compound & space group & system & theory & calculated band gap [eV] & measured \\
\hline
MgCd₃F₈ & #71 & cell parameters taken from MgMn₃F₈ & HSE & 5.62 & - \\
wurtzite zinc monosulfide & - & initial structure: wurtzite & GGA-PBEsol & 2.47 & band gap = 3.91 eV (2H, 2 K, gap at Gamma) \\
Al₂SeS & #187 & under 2 GPa & PBE0@PBE & 2.41 & - \\
Cd₃HgTe₄ & #6 & - & GGA-PBE & 0.17 & Cd0.75Hg0.25Te (alloy, F-43m): optical gap = 1.03 eV (film, electrodeposited, annealed at 300 C, optical absorption) \\
PdCuAuAl & #216 & under 5 GPa & GGA-PBEsol & 0.00 & - \\
CoNi₄Si₁₀ & #87 & - & r²SCAN & 0.00 & - \\
LiBiI₄ & #74 & (001) plane strained biaxially by +1% & PW91 & 1.68 & - \\
matlockite PbFCl & - & -1.5% strain applied along the [001] axis & GGA-PBEsol & 3.37 & unstrained PbFCl (P4/nmm): band gap = 5.2 eV (single crystal, reflection spectroscopy) \\
Pb₂CdCl₆ & #156 & - & PBE0@PBE & 4.52 & - \\
SnPtS₄ & #12 & (001) plane strained biaxially by +1.5% & GW (G0W0 from PBE) & 1.40 & - \\
InGaO₃ & #12 & - & HSE06@PBE & 3.03 & band gap = 3.3 eV (β-Ga2O3 type, approximate) \\
TaW₃O₈ & #47 & (100) plane strained biaxially by -1.5% & revTPSS & 0.00 & - \\